{"formula": "orthorhombic CsAu2P", "sg": "Cmcm", "case": "(010) slab, film 14.4 angstroms in thickness", "xc": "r2SCAN", "calculated bandgap [eV]": 1.23}
{"formula": "trigonal GeSeO", "sg": "P3_1", "xc": "OFR2", "calculated bandgap [eV]": 1.58}
{"formula": "IrSnSe4", "sg": "C2/m", "case": "sheet, 2 layers", "xc": "r2SCAN+D3(BJ)", "calculated bandgap [eV]": 0.00}
{"formula": "Ba2Al3GaO8", "sg": "P3", "xc": "M08-SO", "calculated bandgap [eV]": 7.32}
{"formula": "BaAgI3", "sg": "C2/m", "case": "(001) surface, 10.2 Å film", "xc": "HSE06", "calculated bandgap [eV]": 4.02}
{"formula": "orthorhombic Ta3MoRh2Co2", "sg": "Fmm2", "xc": "r2SCAN", "calculated bandgap [eV]": 0.00}
{"formula": "orthorhombic SrZnO2", "sg": "Cmcm", "expt.": "SrZnO2 (Pnma): band gap 3.95 eV (nanostructure, optical absorption edge)", "xc": "DD-r2SCANH", "calculated bandgap [eV]": 4.96}
{"formula": "orthorhombic SrCa2Zn2", "sg": "Cmmm", "case": "(100) slab, film 8.8 angstroms in thickness", "xc": "HSE06", "calculated bandgap [eV]": 0.00}
{"formula": "β-NaFeO2-type MgSnN2", "case": "(100) slab, film 8.9 angstroms in thickness", "expt.": "bulk MgSnN2 (alloy, Fm-3m): band gap 2.3 eV", "xc": "HISS", "calculated bandgap [eV]": 1.77}
{"formula": "CaV2B6", "sg": "Immm", "xc": "OFR2", "calculated bandgap [eV]": 0.00}
{"formula": "monoclinic K4SnPbSe2Te2", "sg": "Pm", "xc": "DD-r2SCANH", "calculated bandgap [eV]": 1.89}
{"formula": "Si3C", "sg": "Cmcm", "case": "(001) surface, 6.6 Å film", "xc": "MS-PBEl", "calculated bandgap [eV]": 0.00}
{"formula": "monoclinic Mg3Ag2Ga9", "sg": "C2/m", "xc": "N12", "calculated bandgap [eV]": 0.00}
{"formula": "cubic Cu3Ge", "sg": "Pm-3m", "case": "(311) slab, film 5.5 angstroms in thickness", "xc": "GAM", "calculated bandgap [eV]": 0.00}
{"formula": "SrGaSb", "sg": "Pnma", "xc": "r2SCAN", "calculated bandgap [eV]": 0.00}
{"formula": "monoclinic Sr3Al2Ge4", "sg": "C2/m", "case": "(110) slab, film 15.8 angstroms in thickness", "xc": "HSE06", "calculated bandgap [eV]": 0.00}
{"formula": "LaAu2ZnGa", "sg": "F222", "xc": "HSE06", "calculated bandgap [eV]": 0.00}
{"formula": "RbO8", "sg": "C2/m", "xc": "HSE06", "calculated bandgap [eV]": 0.00}
{"formula": "monoclinic HfVSnS6", "sg": "Cm", "xc": "HSEsol", "calculated bandgap [eV]": 0.86}
{"formula": "tetragonal Ca6ZnAl", "sg": "I4/mmm", "case": "(100) slab, film 13.2 angstroms in thickness", "xc": "HSE06", "calculated bandgap [eV]": 0.00}
{"formula": "AgSb3", "sg": "R-3m", "case": "(11-20) surface, 12.6 Å film", "xc": "LDA", "calculated bandgap [eV]": 0.00}
{"formula": "orthorhombic YCo2AlC", "sg": "Cmcm", "case": "(100) slab, film 3.8 angstroms in thickness", "xc": "r2SCAN", "calculated bandgap [eV]": 0.00}
{"formula": "alpha-cristobalite GeO2", "sg": "P4_12_12", "expt.": "GeO2 (rutile, P42/mnm): band gap 4.68 eV", "xc": "LDA", "calculated bandgap [eV]": 3.42}
{"formula": "tetragonal Cd2SeTe", "sg": "P4/nmm", "case": "(100) slab, film 8.3 angstroms in thickness", "xc": "sX-LDA", "calculated bandgap [eV]": 1.39}
{"formula": "orthorhombic Y2RhNiAl", "sg": "Imm2", "case": "(100) slab, film 4.1 angstroms in thickness", "xc": "PBEsol", "calculated bandgap [eV]": 0.00}
{"formula": "orthorhombic Ir3Co", "sg": "Imm2", "xc": "HSE12s", "calculated bandgap [eV]": 0.00}
{"formula": "monoclinic Ba2SrIrO6", "sg": "C2/m", "xc": "LDA", "calculated bandgap [eV]": 0.00}
{"formula": "tetragonal MgLa2Al", "sg": "P4/mmm", "case": "(110) slab, film 10.7 angstroms in thickness", "xc": "LDA", "calculated bandgap [eV]": 0.00}
{"formula": "monoclinic Sc4NS", "sg": "C2/m", "case": "(010) slab, film 5.0 angstroms in thickness", "xc": "HSE06", "calculated bandgap [eV]": 0.00}
{"formula": "Cd2HgO3", "sg": "R-3m", "case": "(11-20) surface, 6.8 Å film", "xc": "r2SCAN", "calculated bandgap [eV]": 0.88}
{"formula": "tetragonal K3InBr4", "sg": "I4/mmm", "case": "(100) slab, film 6.5 angstroms in thickness", "xc": "r2SCAN+D3(BJ)-ATM", "calculated bandgap [eV]": 3.53}
{"formula": "hexagonal TaSn2", "sg": "P6_422", "case": "(0001) slab, film 9.8 angstroms in thickness", "xc": "r2SCAN-L", "calculated bandgap [eV]": 0.00}